Simulation summary

When CdZnGeO4 [Cmcm] is calculated with HSE06 hybrid DFT, the a-axis length is 6.035 Å, the cell length b is 9.213 Å and the lattice parameter c is 6.322 Å.

When KMgTlSiTe4 [I222] is calculated with B1WC, the calculated largest energy gap near the Fermi level is 2.415 eV and the calculated energy gap between occupied and unoccupied states is 2.415 eV.

When Co2Ru4Ni6Cu3 [C2/m] is calculated with PET-OMat-S (machine-learned potential), the V/N is 11.8 Å³/atom.

When a (001)-oriented surface of CaIrInGa2Al [Pmma] (14.2 Å thick layer) is calculated with HSE06 hybrid DFT, the calculated band gap is 0.00 eV.

We ran r2SCAN meta-GGA on the neutral H(i) defect in MgCd2SeTe2 [P3m1] (36-atom simulation cell) and found that its largest displacement magnitude among host-lattice atoms is 0.613 Å.

When TaCo4Cu [F-43m] is calculated with r2SCAN-L, the N(E) within ~0.4 eV of EF is 1.110 states/eV per atom, the spin polarisation near the Fermi level is -47.48 % and the maximum local spin moment is 1.168 μB.

When LaIrAl6 [P4/mmm] is calculated with HSE06 hybrid DFT, the N(E) within ~0.4 eV of EF is 0.265 states/eV per atom.

When a neutral Sn vacancy (next to 2 Ge and 2 Sn) in Sn3Ge7Si2 [C2] (36-atom cell) is calculated with r2SCAN meta-GGA, the N(E) within ~0.4 eV of EF is 0.130 states/eV per atom.

We ran DFT-LDA on the Ir(Ga) defect in beta-GaSe (sublattice concentration 1/16) and found that its net spin magnetization integrated over the cell is 0.000 μB and its maximum local spin moment is 0.000 μB.

When a neutral Ge vacancy (site 1 of 4) in RhNi3Ge4 [Pm] (32-atom cell, from the pure elements) is calculated with rev-vdW-DF2 (remark: doubtful: it includes the strain energy of another functional's geometry), the formation enthalpy is 2.43 eV.

When TaO2I [Cmcm] is calculated with rev-vdW-DF2, the me* is 0.46 m_e.

We ran r2SCAN meta-GGA on the neutral Va(O) defect in LiGaO2 [I-42d] (32-atom simulation cell) and found that its average outward displacement of the defect's nearest neighbors is 0.013 Å and its largest displacement magnitude among host-lattice atoms is 0.273 Å.

When the neutral Va(S) defect (site 1 of 2) in Zn6S3Se2Te [C222] (pure-element reservoirs, 24-atom supercell) is calculated with HSE06 hybrid DFT, the formation enthalpy is 3.82 eV.

When RbCrC2O6 [R-3] is calculated with DD-r2SCANH, the calculated largest energy gap near the Fermi level is 6.464 eV, the calculated energy gap between occupied and unoccupied states is 6.464 eV and the maximum local spin moment is 2.643 μB.

We ran DFT (PBEsol) on TiWO3 [C2/m] and found that its N(E) within ~0.2 eV of EF is 0.497 states/eV per atom, its Voigt–Reuss–Hill shear modulus is 85.87 GPa, its Young's modulus (Voigt–Reuss–Hill average) is 228.3 GPa, its ν (Hill average) is 0.329, its aggregate compressional wave velocity VP is 6.147 km s⁻¹ and its polycrystalline transverse sound velocity is 3.101 km s⁻¹.

We ran r2SCANh on the Zn(Hg) defect (site 3 of 5) in CdHg5Te6 [P1] (sublattice concentration 1/10) and found that its calculated largest energy gap near the Fermi level is 0.368 eV and its calculated energy gap between occupied and unoccupied states is 0.368 eV.

When the (100) surface of PdAuAg4 [C2/m] (12.8 Å film) is calculated with AM05 (remark: doubtful: it includes the strain energy of another functional's geometry), the surface energy γ is 1.28 J m-2.

When Rb2MgMnF6 [Fm-3m] is calculated with MS-PBEl, the maximum local spin moment is 4.626 μB.

We ran HISS on a (11-20)-oriented surface of RbGdO2 [R-3m] (5.3 Å thick layer) and found that its total magnetic moment per atom is 1.75 μB per atom.

We ran r2SCAN meta-GGA on ordered inverse spinel Zn2TiO4 and found that its a-axis length is 6.000 Å and its lattice parameter c is 8.379 Å. When it is measured, a = 5.993, c = 8.427 Å (diffraction).

When a (101)-oriented surface of BaSc2As2 [I4/mmm] (12.5 Å thick layer) is calculated with SCAN+rVV10, the calculated band gap is 0.00 eV.

We ran HISS on a (11-20)-oriented surface of Ti4AlGeN2 [P-6m2] (6.0 Å thick layer) (remark: doubtful: it includes the strain energy of another functional's geometry) and found that its surface energy γ is 2.16 J m-2.

When a (010)-oriented surface of Mg2Cd2STe3 [Cm] (11.1 Å thick layer) is calculated with r2SCAN+D4, the conduction band minimum below the vacuum level is 3.51 eV.

When the La(Ca) defect in CaY2ZrAs4 [P2/m] (sublattice concentration 1/4) is calculated with r2SCAN+D3(BJ)-ATM, the N(E) within ~0.4 eV of EF is 0.144 states/eV per atom.

When a (11-20)-oriented surface of Nb2Ru [P-3m1] (9.0 Å thick layer) is calculated with HSE06 hybrid DFT, the vacuum work function is 4.48 eV.

We ran PBEsol+DMFT on Ca3Fe3Si2SbO14 [P321] (remark: not the ground state) and found that its largest lasting magnetic moment of any d shell in the paramagnetic regime is 4.700 μB and its instantaneous d-shell moment (maximum over sites) is 4.728 μB.

We ran GFN1-xTB (tight binding) on Ge3Si11C2 [P1] and found that its N(E) within ~0.4 eV of EF is 0.144 states/eV per atom.

We ran r2SCAN meta-GGA on a (110)-oriented surface of Pt3Cu2 [P4/m] (4.3 Å thick layer) and found that its vacuum work function is 5.07 eV.

When In substituting for Ge in Fe3Sn2Ge [P6/mmm] (1 in 6) is calculated with WC (remark: not the ground state; doubtful), the net spin magnetization integrated over the cell is 33.03 μB.

We ran HSE06 hybrid DFT on Al substituting for Sn (5-fold site) in Sr2Rh4Sn3Sb [C222] (1 in 9) and found that its N(E) within ~0.4 eV of EF is 0.389 states/eV per atom.

When P substituting for Te in Sc4CuTe [P21/m] (25% P) is calculated with HISS, the N(E) within ~0.4 eV of EF is 0.610 states/eV per atom.

We ran DFT-LDA on the neutral Va(Bi) defect in In5Bi2Te [Fmm2] (pure-element reservoirs, 32-atom supercell) (remark: doubtful: it includes the strain energy of another functional's geometry) and found that its formation enthalpy is 0.92 eV.